Benchmark for C2H9N5O7 (P-1)

Volume. Calculations give 8.429 Å³/atom with rVV10, 8.13 Å³/atom with r2SCAN+rVV10 and 8.241 Å³/atom with r2SCAN+D3(BJ). In the lab it is 8.56 Å³/atom (173 K, diffraction).